{"compound": "Ta2Nb2CrWN6", "space_group": "P-6", "method": "LDA", "remark": "doubtful", "N(E) within ~0.4 eV of E_F [states/eV per atom]": 0.517}
{"compound": "LaIn3", "space_group": "Pm-3m", "method": "PBEsol", "N(E) within ~0.2 eV of E_F [states/eV per atom]": 0.525, "polycrystalline shear modulus in the Voigt-Reuss-Hill approximation [GPa]": 33.04, "VRH Young's modulus [GPa]": 83.50, "C11 [GPa]": 97.84, "C12 [GPa]": 39.40, "C44 [GPa]": 35.86}
{"compound": "HfWTi2O8", "space_group": "C222", "method": "PBEsol", "a-axis lattice constant [Å]": 5.519, "unit cell dimension b [Å]": 9.740, "cell length c [Å]": 5.516, "ρ_calc [g/cm^3]": 6.564, "average nearest-neighbour interatomic distance [Å]": 1.962}
{"compound": "HfZrI4Cl4", "space_group": "P2", "method": "PBE0", "calculated minimum direct band gap [eV]": 3.564}
{"compound": "Al3P2As", "space_group": "P3m1", "method": "PBE", "bulk modulus K [GPa]": 77}
{"compound": "ordered In0.5Ga0.5N", "space_group": "P3m1", "method": "SevenNet-0 (machine-learned potential)", "atomic volume [Å³/atom]": 13.9}
{"compound": "ordered W0.5Mo0.5O3", "space_group": "Imma", "method": "r²SCAN", "longest W–neighbour distance in the first coordination sphere [Å]": 1.901}
{"compound": "Zr2MoHfSi4", "space_group": "Pm", "method": "PET-OMat-S (machine-learned potential)", "polycrystalline shear modulus in the Voigt-Reuss-Hill approximation [GPa]": 91.38, "VRH Young's modulus [GPa]": 228.8, "VRH Poisson's ratio": 0.252, "longitudinal wave speed c_L in a polycrystal [km s⁻¹]": 6.227, "aggregate shear-wave velocity V_S [km s⁻¹]": 3.587, "Debye temperature from elastic constants [K]": 464.5}
{"compound": "Pb4SnSe5", "space_group": "I4/mmm", "method": "PBE", "polycrystalline shear modulus in the Voigt-Reuss-Hill approximation [GPa]": 28.64, "VRH Young's modulus [GPa]": 71.46, "C11 [GPa]": 83.93, "C12 [GPa]": 46.77, "C13 [GPa]": 11.69, "C33 [GPa]": 116.3}
{"compound": "CaBAs", "space_group": "C2/m", "system": "(001)-plane biaxial strain: -3.6%, cell clamped out of plane", "method": "AM05", "N(E) within ~0.2 eV of E_F [states/eV per atom]": 0.715}
{"compound": "Ga5AlAs6", "space_group": "P3m1", "method": "PBE", "atomic volume [Å³/atom]": 23.7}
{"compound": "Cd2STe", "space_group": "R3m", "method": "PBE", "atomic volume [Å³/atom]": 31.4}
{"compound": "WSe3", "space_group": "Pm-3m", "method": "AM05", "C44 [GPa]": 15.31, "VRH Poisson's ratio": 0.332, "longitudinal wave speed c_L in a polycrystal [km s⁻¹]": 4.562, "aggregate shear-wave velocity V_S [km s⁻¹]": 2.287, "Debye temperature from elastic constants [K]": 247.9}
{"compound": "ordered InCl0.5I0.5", "space_group": "P4/mmm", "method": "r²SCAN", "ρ_calc [g/cm^3]": 4.244, "average nearest-neighbour interatomic distance [Å]": 3.365, "a-axis lattice constant [Å]": 4.759, "cell length c [Å]": 6.772, "average In-site bond length (6 nearest neighbors) [Å]": 3.372}
{"compound": "AgGaSSe", "space_group": "Pm", "system": "(010) biaxial strain, ε = -1.5%", "method": "PBE+D3(BJ)", "unit cell dimension b [Å]": 3.840, "cell length c [Å]": 10.25, "ρ_calc [g/cm^3]": 6.434, "average nearest-neighbour interatomic distance [Å]": 2.516, "shortest bond length from Ag to its first coordination sphere [Å]": 2.489, "strain component in the direction normal to (010) [%]": 1.420}
{"compound": "Cd6S3Se2Te", "space_group": "Cm", "method": "PET-MAD-S 1.6+D3(BJ) (machine-learned potential)", "heat of formation [eV per atom]": -0.75}
{"compound": "HgGaSe2Br", "space_group": "P2/m", "system": "in the unit cell of CdGaSe2Br", "method": "r²SCAN", "remark": "doubtful", "N(E) within ~0.2 eV of E_F [states/eV per atom]": 0.021}
{"compound": "Hf5Zr2C7", "space_group": "I4/mmm", "system": "-1% biaxial strain in the (001) plane", "method": "PBEsol", "a-axis lattice constant [Å]": 3.238, "cell length c [Å]": 32.48, "ρ_calc [g/cm^3]": 11.30, "average nearest-neighbour interatomic distance [Å]": 2.289, "shortest bond length from C to its first coordination sphere [Å]": 2.289, "longest C–neighbour distance in the first coordination sphere [Å]": 2.335}
{"compound": "antiperovskite La3InN", "space_group": "Pm-3m", "system": "-3% biaxial strain in the (001) plane", "method": "LDA", "N(E) within ~0.2 eV of E_F [states/eV per atom]": 0.525}
{"compound": "Ni3Ag3In2", "space_group": "Pm", "method": "PBEsol", "heat of formation [eV per atom]": 0.02}
{"compound": "HfNbTi2O8", "space_group": "Cmm2", "system": "[100], [001] shear strain component = +1.5%", "method": "PBEsol", "remark": "doubtful", "N(E) within ~0.4 eV of E_F [states/eV per atom]": 0.345, "spin polarization around the Fermi energy [%]": 37.91}
{"compound": "SrAg4AsSb", "space_group": "R3m", "system": "-0.8% uniaxial strain along [0001]", "method": "r2SCAN+rVV10", "N(E) within ~0.2 eV of E_F [states/eV per atom]": 0.127}
{"compound": "NaZn4Bi2", "space_group": "R-3m", "method": "MACE-MPA-0 (machine-learned potential)", "frequency of the lowest Γ-point optical mode (negative values denote imaginary frequencies) [1/cm]": 12.67}
{"compound": "Ru3Ir2Co", "space_group": "P-3m1", "system": "under uniaxial strain of +1.5% in the [0001] direction", "method": "PBEsol", "average lateral strain [%]": -0.241}
{"compound": "Pt3TeS2Se3", "system": "isolated sheet, isotropic in-plane strain of -2%", "method": "LDA", "strain energy E_s [meV/atom]": 10.55, "mean in-plane 2D stress (positive = tensile) [N/m]": -2.060}
{"compound": "ordered Mg0.5Cd0.25Zn0.25S", "space_group": "P4mm", "system": "4.5 GPa", "method": "PBEsol", "a-axis lattice constant [Å]": 3.627, "cell length c [Å]": 10.26, "ρ_calc [g/cm^3]": 4.363, "average nearest-neighbour interatomic distance [Å]": 2.515, "shortest bond length from Zn to its first coordination sphere [Å]": 2.469, "longest Zn–neighbour distance in the first coordination sphere [Å]": 2.565}
{"compound": "HfSiO4", "space_group": "Cmmm", "method": "PET-OMat-S (machine-learned potential)", "atomic volume [Å³/atom]": 10.3, "measured": "HfSiO4 (I41/amd): volume = 10.73 Å³/atom (diffraction)"}
{"compound": "ZrNbN2", "space_group": "P4/mmm", "system": "(001) biaxial strain, ε = +1.2%", "method": "PBE", "N(E) within ~0.2 eV of E_F [states/eV per atom]": 0.470, "mean in-plane normal stress in the tension-positive convention [GPa]": 6.812}
{"compound": "rutile SnO2", "space_group": "P42/mnm", "system": "+3% biaxial strain in the (001) plane", "method": "PBE", "strain component in the direction normal to (001) [%]": -1.776}
{"compound": "Co3S4", "space_group": "Fd-3m", "system": "under uniaxial strain of -0.8% in the [001] direction", "method": "RPBE", "N(E) within ~0.4 eV of E_F [states/eV per atom]": 0.728, "strain energy E_s [meV/atom]": 0.344, "axial stress under uniaxial loading (tensile positive) [GPa]": -0.925}
{"compound": "Nb3Mo3C4", "space_group": "P4mm", "system": "(001) biaxial strain, ε = +0.8%", "method": "r²SCAN", "N(E) within ~0.2 eV of E_F [states/eV per atom]": 0.454, "strain energy E_s [meV/atom]": 2.659, "mean in-plane normal stress in the tension-positive convention [GPa]": 4.434}
{"compound": "TiMoN2", "space_group": "P-6m2", "system": "(0001) biaxial strain, ε = -0.8%", "method": "CHGNet 0.3.0 (machine-learned potential)", "strain energy E_s [meV/atom]": 1.575, "mean in-plane normal stress in the tension-positive convention [GPa]": -3.519}